Calculated properties

[HSE] tetragonal MoAu6Zn [P4/mmm]: magnetic moment = 0.49 μB per atom
[HSE] Pb3Hf2O7 [I4/mmm], on the lattice of Ba3Hf2O7: calculated smallest direct gap = 3.007 eV
[PET-OMat-S (machine-learned potential)] orthorhombic zirconium disilicide (ZrSi2) [Cmcm], -3% biaxial strain in the (001) plane: energy relative to the unstrained cell = 19.53 meV/atom, mean in-plane stress, positive in tension = -6.544 GPa
[N12] tetragonal LaPtGa3 [I4mm]: volume = 19.5 Å³ per atom
[LDA] rhombohedral LaSc2Ga2N5 [R-3m]: calculated smallest direct gap = 0.681 eV
[r2SCAN+rVV10] trigonal Hf2SSeTe2 [P3m1]: formation energy = -1.33 eV per atom
[r²SCAN] monoclinic Ba2ZnCd3O6 [C2] (remark: doubtful): static dielectric constant = 42.8
[SCAN0] orthorhombic HgZnS2 [Pmc21]: calculated smallest direct gap = 2.435 eV
[LDA] trigonal Hf3WSe5Te3 [P3m1]: density of states within about 0.4 eV of the Fermi level = 0.329 states/eV per atom
[MACE-MPA-0 (machine-learned potential)] rhombohedral Hf3PtS7Te [R3m]: volume = 23.2 Å³ per atom
[PBEsol+DMFT] ZrVSn [I4/mmm]: largest lasting moment of a d shell in the paramagnet = 0.420 μB, largest instantaneous moment of a d shell = 1.990 μB, mass enhancement of the quasiparticles = 1.337
[r2SCAN+rVV10] Hf2NiGa [P4/mmm]: density of states within about 0.2 eV of the Fermi level = 0.797 states/eV per atom, mean Fermi velocity = 3.315 10⁵ m/s
[HSE] rhombohedral Sn2CSi [R3m]: calculated band gap = 0.00 eV
[PBEsol+SOC] cubic VGe [P213]: density of states within about 0.2 eV of the Fermi level = 0.536 states/eV per atom
[vdW-DF-C09] tetragonal PbGe2 [I41/amd] (remark: doubtful: it includes the strain energy of another functional's geometry): formation energy = 0.25 eV per atom
[HSE] triclinic CuAgIn2Se2Te2 [P1], +0.75% shear strain between [010] and [100]: calculated smallest direct gap = 0.894 eV, energy relative to the unstrained cell = 0.131 meV/atom, shear stress = 0.192 GPa
[GGA-PBEsol] NaCaCdInBr6 [R3]: lowest optical phonon at the zone centre (negative if imaginary) = 39.46 cm⁻¹, mean electronic relative permittivity = 3.978, long-wavelength refractive index (mean over directions) = 1.994, birefringence (extraordinary less ordinary index) = -0.046
[SG4] tetragonal SrZn2SiAs [I4mm]: calculated band gap = 0.00 eV
[GGA-PBEsol] cubic Cs2SrMnI6 [Fm-3m]: electron effective mass = 1.59 electron masses
[HSE] GeSn2 [P3m1] (remark: doubtful: it includes the strain energy of another functional's geometry): formation energy = 0.08 eV per atom
[LDA] BiN2F5 [Immm], +1.2% shear strain between [010] and [100] (remark: doubtful: it relaxed to a cell whose proportions differ from the given one's by over 8%): energy relative to the unstrained cell = -0.003 meV/atom, shear stress = 0.098 GPa
[HSE] trigonal InGa5P3Sb3 [P3m1] (remark: without LO-TO splitting): highest zone-center phonon = 361 cm⁻¹
[r²SCAN] MoRh2 [Cmcm]: lowest optical phonon at the zone centre (negative if imaginary) = 113.8 cm⁻¹
[GGA-PBEsol] hexagonal Co4PtNi [P6/mmm], at 6 GPa: density of states within about 0.2 eV of the Fermi level = 1.054 states/eV per atom, spin polarisation near the Fermi level = -74.34 %, largest spin moment on one atom = 1.758 μB
[PET-MAD-S 1.6 (machine-learned potential)] monoclinic MgAg2Al2 [C2/m]: shear modulus (Hill average) = 35.85 GPa, Young's modulus (Hill average) = 93.55 GPa, Poisson's ratio (Hill average) = 0.305, longitudinal speed of sound in a polycrystal = 4.775 km/s, transverse speed of sound in a polycrystal = 2.531 km/s, elastic Debye temperature = 324.7 K
[HSEsol] ZrIn3 [I4/mmm], +2.4% biaxial strain in the (001) plane, other dimensions held (remark: without LO-TO splitting): highest zone-center phonon = 170 cm⁻¹
[BLYP] orthorhombic NbNiPt2 [Pmmn] (remark: doubtful: it includes the strain energy of another functional's geometry): formation energy = -0.56 eV per atom
[RPA@r2SCAN] Mg3BeP2O [P4/mmm]: formation energy = -1.01 eV per atom
[r2SCAN+rVV10] rhombohedral GeCrTe3 [R-3] (remark: without LO-TO splitting): highest zone-center phonon = 294 cm⁻¹; vs expt.: highest zone-centre phonon 297.7 cm⁻¹ (single crystal, high-resolution Raman)
[HSEsol] hexagonal Au5Cu [P-62m]: calculated band gap = 0.00 eV
[r²SCAN] tetragonal NaCd2AlS4 [I-42m]: static dielectric constant = 7.8
[GGA-PBEsol] orthorhombic Cu2GeS2Se [Imm2], -1% biaxial strain in the (001) plane (remark: without LO-TO splitting): highest zone-center phonon = 383 cm⁻¹